Calculated properties

AuAg₂NiIn [R3m, no. 160] was studied in SevenNet-l3i5 (machine-learned potential), where its V/N equals 18 Å3/atom.
ZrSiC₂ [P6₃mc, no. 186] was studied in MACE-MPA-0 (machine-learned potential), where its G_Hill equals 34.42 GPa, its Young's modulus (Voigt–Reuss–Hill average) equals 95.76 GPa, its elastic stiffness constant C11 equals 202.8 GPa, its elastic stiffness constant C12 equals 119.8 GPa, its elastic stiffness constant C13 equals 113.5 GPa and its elastic stiffness constant C33 equals 221.1 GPa.
SrVFeO₄ [Cm, no. 8] was studied in PBE+U, where its ΔE_f equals -2.4 eV atom⁻¹.
Within GGA-PBE, PbZn2SSe2 [P-3m1] (remark: without LO-TO splitting) is found to have a top zone-centre optical mode of 212 1/cm.
Within PBE+D3(BJ), Bi₂O₂Te [R3̄m, no. 166] is found to have a V/N of 22 Å3/atom.
Within rigid-ion Morse (force field), BaCaZr₂O₆ [P4/mmm, no. 123] is found to have a V/N of 14 Å3/atom.
YHfZr₂ [P3m1, no. 156] was studied in LDA (remark: doubtful: it includes the strain energy of another functional's geometry), where its ΔE_f equals 0.1 eV atom⁻¹.
cubic perovskite CsCdBr3 [Pm-3m] was studied in MS2, where its ΔE_f equals -1.4 eV atom⁻¹. Experimentally, CsCdBr3 (P63/mmc) has a formation enthalpy of -743 kJ/mol (powder, 298.1 K, solution calorimetry).